r2SCAN+rVV10 run on praseodymium bromide PrBr3 (P6_3/m) finished: shear modulus = 17.8 GPa, Young's modulus = 45.7 GPa, Poisson ratio = 0.28, density = 5.22 g/cm³, hydrostatic bulk modulus = 33.6 GPa, universal anisotropy index = 1.3 [observed: density = 5.28 g/cm³]
r2SCAN+rVV10 run on lanthanum scandium selenide La3Sc2Se7 (C2/m) finished: shear modulus = 30.6 GPa, Young's modulus = 79.6 GPa, Poisson ratio = 0.30, density = 5.59 g/cm³, hydrostatic bulk modulus = 66.9 GPa, universal anisotropy index = 0.64
r2SCAN+rVV10 run on lanthanum magnesium gold telluride LaMgAuTe3 (P2_1/m) finished: shear modulus = 17.3 GPa, Young's modulus = 45.9 GPa, Poisson ratio = 0.32, density = 7.21 g/cm³, hydrostatic bulk modulus = 41.9 GPa, universal anisotropy index = 3.1
r2SCAN+rVV10 run on RhGeS3 (P21/m) finished: shear modulus = 26.6 GPa, Young's modulus = 67.8 GPa, Poisson ratio = 0.27, density = 4.92 g/cm³, hydrostatic bulk modulus = 41.2 GPa, universal anisotropy index = 4.8
DFT (r2SCAN) run on Lu3NbO7 (P-1) finished: shear modulus = 86.3 GPa, Young's modulus = 221 GPa, Poisson ratio = 0.28, density = 8.69 g/cm³, hydrostatic bulk modulus = 166 GPa, universal anisotropy index = 0.36
DFT (r2SCAN) run on EuPdIn intermetallic (P-62m) finished: shear modulus = 26.4 GPa, Young's modulus = 70.2 GPa, Poisson ratio = 0.33, density = 8.77 g/cm³, hydrostatic bulk modulus = 68.0 GPa, universal anisotropy index = 0.54
DFT (r2SCAN) run on Pd7SbP2 (I4/mmm) finished: shear modulus = 31.1 GPa, Young's modulus = 87.9 GPa, Poisson ratio = 0.41, density = 9.85 g/cm³, hydrostatic bulk modulus = 164 GPa, universal anisotropy index = 4.2
DFT (r2SCAN) run on tetragonal Rh2CoSb finished: shear modulus = 84.1 GPa, Young's modulus = 221 GPa, Poisson ratio = 0.32, density = 11 g/cm³, hydrostatic bulk modulus = 201 GPa, universal anisotropy index = 0.33
DFT (r2SCAN) run on manganese ruthenium silicide MnRuSi (Pnma) finished: shear modulus = 70.9 GPa, Young's modulus = 185 GPa, Poisson ratio = 0.31, density = 7.27 g/cm³, hydrostatic bulk modulus = 149 GPa, universal anisotropy index = 0.72
DFT (r2SCAN) run on calcium silver germanide CaAgGe (Pnma) finished: shear modulus = 36.3 GPa, Young's modulus = 91.4 GPa, Poisson ratio = 0.26, density = 5.70 g/cm³, hydrostatic bulk modulus = 61.4 GPa, universal anisotropy index = 0.29
r2SCAN+U run on calcium iron rhenium oxide Ca2FeReO6 (P2_1/c) finished: shear modulus = 66.9 GPa, Young's modulus = 174 GPa, Poisson ratio = 0.30, density = 5.96 g/cm³, hydrostatic bulk modulus = 146 GPa, universal anisotropy index = 0.25 [observed: bulk modulus = 189 GPa (powder, 295 K, synchrotron XRD in a diamond anvil cell to about 30 GPa)]
DFT (r2SCAN) run on calcium rhodium oxide CaRh2O6 (P-31m) finished: shear modulus = 47.0 GPa, Young's modulus = 123 GPa, Poisson ratio = 0.31, density = 4.99 g/cm³, hydrostatic bulk modulus = 96.8 GPa, universal anisotropy index = 0.73
DFT (r2SCAN) run on Ag2Au (Cm) finished: shear modulus = 29.0 GPa, Young's modulus = 80.5 GPa, Poisson ratio = 0.39, density = 13.1 g/cm³, hydrostatic bulk modulus = 117 GPa, universal anisotropy index = 0.32
DFT (r2SCAN) run on nickel titanium nitride NiTi6N4 (Cmcm) finished: shear modulus = 140 GPa, Young's modulus = 352 GPa, Poisson ratio = 0.25, density = 5.55 g/cm³, hydrostatic bulk modulus = 237 GPa, universal anisotropy index = 0.07
r2SCAN+rVV10 run on CaCl2·2H2O (Pbcn) finished: shear modulus = 8.4 GPa, Young's modulus = 21.7 GPa, Poisson ratio = 0.30, density = 1.93 g/cm³, hydrostatic bulk modulus = 17.4 GPa, universal anisotropy index = 1.7 [observed: density = 1.835 g/cm³]
DFT (r2SCAN) run on calcium yttrium tin oxide CaY2SnO6 (R3) finished: shear modulus = 63.2 GPa, Young's modulus = 165 GPa, Poisson ratio = 0.30, density = 5.17 g/cm³, hydrostatic bulk modulus = 134 GPa, universal anisotropy index = 0.23
r2SCAN+rVV10 run on Ba5PbP2 (I4/mcm) finished: shear modulus = 17.2 GPa, Young's modulus = 42.7 GPa, Poisson ratio = 0.24, density = 5.19 g/cm³, hydrostatic bulk modulus = 26.8 GPa, universal anisotropy index = 0.32
DFT (r2SCAN) run on zinc gallium arsenide ZnGa3As4 (I-42m) finished: shear modulus = 29.6 GPa, Young's modulus = 77.8 GPa, Poisson ratio = 0.31, density = 5.28 g/cm³, hydrostatic bulk modulus = 69.6 GPa, universal anisotropy index = 0.64
r2SCAN+rVV10 run on Ag2Al2TeSe3 (C2) finished: shear modulus = 16.2 GPa, Young's modulus = 44.4 GPa, Poisson ratio = 0.37, density = 5.13 g/cm³, hydrostatic bulk modulus = 57.3 GPa, universal anisotropy index = 0.76
DFT (r2SCAN) run on BaHfSi2O7 (C2) finished: shear modulus = 63.0 GPa, Young's modulus = 164 GPa, Poisson ratio = 0.30, density = 5.47 g/cm³, hydrostatic bulk modulus = 131 GPa, universal anisotropy index = 1.9
r2SCAN+rVV10 run on C32H22Cd2N6O14 (P-1) finished: shear modulus = 7.1 GPa, Young's modulus = 18.6 GPa, Poisson ratio = 0.31, density = 1.94 g/cm³, hydrostatic bulk modulus = 13.3 GPa, universal anisotropy index = 4.3
DFT (r2SCAN) run on PdCu4Al2 (I4/mmm) finished: shear modulus = 47.1 GPa, Young's modulus = 128 GPa, Poisson ratio = 0.36, density = 7.78 g/cm³, hydrostatic bulk modulus = 158 GPa, universal anisotropy index = 7.9
DFT (r2SCAN) run on palladium platinum fluoride PdPtF6 (P2_1/c) finished: shear modulus = 18.7 GPa, Young's modulus = 48.5 GPa, Poisson ratio = 0.30, density = 6.37 g/cm³, hydrostatic bulk modulus = 38.9 GPa, universal anisotropy index = 8.0
DFT (r2SCAN) run on Yb5Pt2 intermetallic (C2/c) finished: shear modulus = 22.7 GPa, Young's modulus = 59.2 GPa, Poisson ratio = 0.30, density = 11.1 g/cm³, hydrostatic bulk modulus = 48.7 GPa, universal anisotropy index = 0.50